{"formula": "MgAg2SnSe4", "sg": "P-42m", "case": "ε_[001] = -1.5%, uniaxial", "xc": "DFT-r2SCAN", "lattice constant a [Å]": 5.970, "lattice constant c [Å]": 6.131, "density [g/cm³]": 5.127, "mean distance to the nearest neighbour [Å]": 2.587, "shortest distance from Ag to its first shell of neighbours [Å]": 2.640, "longest distance from Ag to its first shell of neighbours [Å]": 2.640}
{"formula": "Ba2Cu3S5", "sg": "Cmmm", "case": "+1% equibiaxial strain in (001)", "xc": "DFT-PBEsol", "lattice constant a [Å]": 4.628, "lattice constant b [Å]": 23.63, "lattice constant c [Å]": 4.267, "density [g/cm³]": 4.451, "mean distance to the nearest neighbour [Å]": 2.421, "shortest distance from S to its first shell of neighbours [Å]": 2.212}
{"formula": "BaIrNiCu", "sg": "R3m", "xc": "DFT (LDA)", "energy of formation [eV per atom]": -0.08}
{"formula": "Os3As2", "sg": "P-3m1", "case": "[0001]–[11-20] shear strain: +1.5%", "xc": "DFT-PBEsol", "density of states within about 0.2 eV of the Fermi level [states/eV per atom]": 0.706, "energy relative to the unstrained cell [meV/atom]": 1.014, "shear stress [GPa]": 1.385}
{"formula": "ScAgF4", "sg": "P4/mmm", "xc": "r2SCAN+D3(BJ)-ATM", "volume [Å³ per atom]": 12.5}
{"formula": "Li2BiSbO4", "sg": "P2/m", "xc": "DFT-PBEsol", "transverse speed of sound in a polycrystal [km/s]": 1.677, "elastic Debye temperature [K]": 240.7}
{"formula": "CuAlSnSe4", "sg": "I-4", "xc": "AM05", "remark": "without LO-TO splitting", "top optical phonon [cm⁻¹]": 355}
{"formula": "Ni5Au", "sg": "P4/mmm", "xc": "EAM (force field)", "bulk modulus [GPa]": 151}
{"formula": "AgGa2Ge5", "sg": "Fmmm", "xc": "DFT-PBEsol", "bulk modulus [GPa]": 76}
{"formula": "Ba4Ag2AsP", "sg": "P2/m", "xc": "DFT-PBEsol", "volume [Å³ per atom]": 37.3}
{"formula": "CsMgAuSe2", "sg": "Cmme", "xc": "PET-OMat-S (machine-learned potential)", "energy of formation [eV per atom]": -1.00}
{"formula": "V4In3", "sg": "P6/mmm", "case": "with the lattice vectors of Ti4In3", "xc": "optB88-vdW", "calculated band gap [eV]": 0.00}
{"formula": "LaAgOSe", "sg": "P4/nmm", "case": "ε_[001] = +1%, uniaxial", "xc": "r2SCAN+D3(BJ)-ATM", "energy relative to the unstrained cell [meV/atom]": 0.385, "uniaxial stress, positive in tension [GPa]": 0.628}
{"formula": "RuCuGa2", "sg": "P4/mmm", "xc": "DFT-PBEsol", "volume [Å³ per atom]": 13.2}
{"formula": "Ti5Ga", "sg": "Cmmm", "xc": "WC", "density of states within about 0.2 eV of the Fermi level [states/eV per atom]": 1.300}
{"formula": "Pb4CdTe5", "sg": "R-3m", "xc": "DFT-PBEsol", "energy of formation [eV per atom]": -0.35}
{"formula": "Cs2CdCl2Br2", "sg": "I4/mmm", "xc": "DFT-HSE06", "volume [Å³ per atom]": 36.7}
{"formula": "Ba2CuZn", "sg": "R3m", "xc": "rev-vdW-DF2", "calculated band gap [eV]": 0.00}
{"formula": "KYS2", "sg": "P-3m1", "xc": "DFT-HSE06", "calculated band gap [eV]": 3.44, "experiment": "KYS2 (R-3m): band gap = 4.01 eV (doped, band edge in photoluminescence excitation)"}
{"formula": "SnBr2 (tin dibromide)", "sg": "C2/m", "xc": "rVV10", "lowest optical phonon at the zone centre (negative if imaginary) [cm⁻¹]": 24.30}
{"formula": "Pb2Zn2Se3Te", "sg": "Cm", "xc": "DFT-HSE06", "calculated band gap [eV]": 1.35}
{"formula": "HfZr3N4", "sg": "Pm-3m", "xc": "PET-OMat-S (machine-learned potential)", "longitudinal speed of sound in a polycrystal [km/s]": 6.899, "transverse speed of sound in a polycrystal [km/s]": 3.862, "elastic Debye temperature [K]": 558.8}
{"formula": "CsNaCdS2", "sg": "I-4m2", "xc": "DFT-HSE06", "energy of formation [eV per atom]": -1.06}
{"formula": "beta-NaFeO2-type magnesium silicon nitride", "xc": "PET-MAD-S 1.6 (machine-learned potential)", "energy of formation [eV per atom]": -1.39}